First-principles data

Calculations on LaNiAgGa in R3m with PBEsol yield a volume of 19.8 Å³ per atom.
Calculations on Cs2GeF2Cl4 in No. 139 with r2SCAN yield a volume of 28.4 Å³ per atom.
With PBEsol, we obtain for Cs3RbSb2F10 in No. 38 a volume of 20.8 Å³ per atom.
With MS0, we obtain for AgAuZnGeSe4 in I-4 a volume of 24.5 Å³ per atom.
Calculations on SnPb2SiO8 in No. 12 with B3LYP yield a volume of 12.0 Å³ per atom.
With HSE06, we obtain for Ag2In in No. 63 a volume of 19.3 Å³ per atom.
Calculations on Mn3Ge in Fm-3m with r2SCAN+rVV10 yield a volume of 13.7 Å³ per atom.
With SevenNet-0 (machine-learned potential), we obtain for chalcopyrite zinc germanium diphosphide in No. 122 (+0.5% (110) biaxial strain) a volume of 20.6 Å³ per atom. Experimentally, unstrained ZnGeP2 (I-42d) has a volume of 20.05 Å³/atom (diffraction).
Calculations on quaternary Heusler CrFeCoGa in F-43m with PBEsol yield a volume of 11.2 Å³ per atom.
Calculations on LaAgAl6 in No. 123 with r2SCAN-L yield a volume of 20.2 Å³ per atom.
Calculations on CsLiSnBr4Cl2 in No. 5 with WC yield a volume of 34.9 Å³ per atom.
With PBE0, we obtain for Tl2BiOF5 in No. 107 a volume of 21.2 Å³ per atom.
With PBE0-1/3+SOC, we obtain for CuAgGeS2Te in No. 1 a volume of 23.2 Å³ per atom.
Calculations on MgHfPtZn in No. 216 with revTPSS yield a volume of 16.5 Å³ per atom.
With AM05, we obtain for Tl2MgGeS4 in No. 121 a volume of 24.1 Å³ per atom.
With LDA, we obtain for RuNiCuAl3 in No. 99 a volume of 12.4 Å³ per atom.
Calculations on PbGe2Si2 in No. 160 with r2SCAN yield a volume of 24.9 Å³ per atom.
With Stillinger-Weber (force field), we obtain for Cd3STe2 in No. 44 (-2% (001) biaxial strain) a volume of 30.0 Å³ per atom.
With PBEsol, we obtain for Pt2CuAl3 in P-3m1 a volume of 13.9 Å³ per atom.
With r2SCAN+D3(BJ)-ATM, we obtain for Mg2HfO4 in No. 74 a volume of 11.6 Å³ per atom.
With r2SCAN, we obtain for GaB3As3Bi in No. 156 a volume of 17.5 Å³ per atom.
Calculations on Sr4CdCuP2As2 in No. 6 with HSE06 yield a volume of 28.5 Å³ per atom.
Calculations on Rb3RhH6 in No. 225 (-0.8% strain applied along the [110] axis) with MACE-MPA-0 (machine-learned potential) yield a volume of 16.0 Å³ per atom.
Calculations on titanium(IV) oxide in No. 33 (-2% strain applied along the [010] axis) with LDA+U yield a volume of 24.3 Å³ per atom. In the lab, unstrained TiO2 (P42/mnm) shows a volume of 10.41 Å³/atom (diffraction).
With rigid-ion Morse (force field), we obtain for GeSiO4 in No. 109 (+1% strain applied along the [110] axis) a volume of 8.9 Å³ per atom.
With LDA, we obtain for Cu2Ga2SeSTe2 in C2 a volume of 22.8 Å³ per atom.
Calculations on RuAl4 in No. 187 with PBEsol yield a volume of 15.3 Å³ per atom.
With HSE06, we obtain for Pb4S2SeTe in P4mm (+3% uniaxial strain along [100]) a volume of 30.1 Å³ per atom.
Calculations on Na2AcYTe2S2 in No. 10 with PET-OMat-S (machine-learned potential) yield a volume of 31.0 Å³ per atom.
With optB88-vdW, we obtain for Mg2AuIn in No. 123 a volume of 20.3 Å³ per atom.
With PET-MAD-S 1.6 (machine-learned potential), we obtain for SrBi2O6 in No. 162 a volume of 16.0 Å³ per atom. As measured, SrBi2O6 (P-31m) has a volume of 15.77 Å³/atom (diffraction).
With rigid-ion Morse (force field), we obtain for tetragonal germanium(IV) oxide (+2% (110) biaxial strain) a volume of 9.7 Å³ per atom. When unstrained GeO2 (P42/mnm) is measured, the volume is 9.22 Å³/atom (diffraction).